| Crystal | Symmetry | System | experimental value | Theory | Remark | Result |
|---|---|---|---|---|---|---|
| InGaSe2 | P4/nbm | - | - | DFT-PBEsol | doubtful: the cell and its end members may not have kept one structure | ΔE_mix vs. I4/mcm InSe and I4/mcm GaSe 18.78 meV/atom |
| wurtzite CdO | P63mc | - | CdO (Fm-3m): volume 12.94 Å³/atom (diffraction) | CHGNet 0.3.0 (machine-learned potential) | - | volume 17.1 A^3/atom |
| ScInO3 | R-3 | Ti substituting for Sc, 12.5% Ti | - | DFT-PBE | - | calculated max. energy gap near EF 2.937 eV; calculated energy separation between the highest filled and lowest empty states 0.000 eV |
| (010) SnGeSb2Te5 surface | Cm | 6.2 Å film | - | vdW-DF-cx | - | ionisation energy 4.58 eV |
| intermetallic AlAg | P4/mmm | - | - | optB88-vdW | - | near-Fermi-level density of states (DOS, window half-width ≈ 0.4 eV) 0.359 states/eV per atom; enthalpy of mixing ΔH_mix with respect to pure Fm-3m silver and Fm-3m aluminum 19.80 meV/atom |
| InS | P63/mmc | sheet, 4 layers | - | r²SCAN+D3(BJ) | - | ionisation energy 6.17 eV |
| Mg3MnO4 (magnesium manganese oxide) | C2/m | Ni_Mn defect, 1 in 6 | - | PBE+U | - | cell spin magnetic moment 3 Bohr magnetons; largest local magnetic moment (spin contribution) 4.606 Bohr magnetons |
| Al5GaN6 | P31m | (10-10) surface, 4.7 Å film | - | DFT-HSE06 | - | electron affinity (EA) 2.98 eV |
| HfZrS4 (hafnium zirconium sulfide) | P-3m1 | - | - | PBE+D3(BJ) | - | cell length a 3.619 Å; unit-cell edge length c 22.92 Å |
| (100) CeNi2SiGe surface | I4mm | 4.1 Å film | - | DFT-PBE | - | near-Fermi-level density of states (DOS, window half-width ≈ 0.2 eV) 1.710 states/eV per atom |
| ilmenite-type zinc metagermanate | - | Ga_Zn defect, 1 in 8 | - | PET-OMat-S+D3(BJ) (machine-learned potential) | - | substitution energy -0.04 eV |
| TiPdSi2 (titanium palladium silicide) | P21/m | (100) surface, 9.7 Å film | - | MS2 | - | near-Fermi-level density of states (DOS, window half-width ≈ 0.2 eV) 0.470 states/eV per atom |
| MoP2 | C2/m | - | - | DFT-PBEsol | - | P–neighbour distance averaged over the 6 closest atoms 2.512 Å |
| 3R-tungsten disulfide | R3m | two-dimensional (2D) nanosheet, 2 layers | - | rev-vdW-DF2 | - | cleavage energy Ecl 0.38 J m-2 |
| Y3BiO4Cl4 | - | two-dimensional (2D) nanosheet | - | DFT-PBEsol | doubtful: the cell and its end members may not have kept one structure | ΔE_mix vs. isostructural 2D BiOCl and 2D YOCl 8.338 meV/atom |
| PbSnSSe | R3m | - | - | WC | without LO-TO splitting | maximum zone-center phonon frequency (no LO-TO splitting) 188 cm^-1 |